Formula; Symmetry; System; Method; Remark; Result; experimental value
B₃P₂N; Cmc2₁, #36; -; SevenNet-l3i5 (machine-learned potential); doubtful: it relaxed to a cell whose proportions differ from the given one's by over 8%; cell volume per atom 9.6 Å3/atom; -
IrMoO₅ (iridium molybdenum oxide); Amm2, #38; +0.8% (001) biaxial strain; GGA-PBEsol; doubtful; density of states within about 0.2 eV of the Fermi energy 0.276 states/eV per atom; -
h-BN; -; uniaxial [1-100] strain of -1.6%; r²SCAN; -; electron effective mass 0.54 m_0; -
Sb₄PO₄Cl; C2/m, #12; -; SevenNet-l3i5 (machine-learned potential); -; lowest optical phonon frequency at Γ (imaginary shown as negative) -34.67 cm⁻¹; -
ordered MgBr₀.₅Cl₁.₅; C2/m, #12; -; PBE+D3(BJ); -; electron effective mass 0.35 m_0; -
Cd4HgSe5; I-4m2; -; GGA-PBEsol; -; cell volume per atom 28.4 Å3/atom; -
δ-TiN; -; uniaxial [001] strain of +1%; PBE+D3(BJ)-ATM; -; cell volume per atom 9.4 Å3/atom; unstrained TiN (Fm-3m): volume 9.49 Å³/atom (diffraction)
ordered Mo₀.₅W₀.₅Se₃; P4mm, #99; -; GGA-PBE; -; cell volume per atom 37.6 Å3/atom; -
Rb2PdC2; P-3m1; -0.75% biaxial strain in the (0001) plane; GGA-PBE; -; "lowest optical phonon frequency at Γ (imaginary shown as negative) 38.57 cm⁻¹; mean high-frequency relative permittivity 5.026; n∞ (orientational average) 2.242"; -
Hf4Nb; P-3m1; -; GGA-PBE; doubtful: it includes the strain energy of another functional's geometry; enthalpy of formation 0.14 eV/atom; -
Ag₂NiP₂O₇; C2/c, #15; -; r²SCAN; -; largest atomic spin magnetic moment 1.710 Bohr magnetons; -
Ga₂AlAs₃ (gallium aluminum arsenide); P3m1, #156; -; PET-MAD-S 1.6 (machine-learned potential); -; cell volume per atom 22.9 Å3/atom; -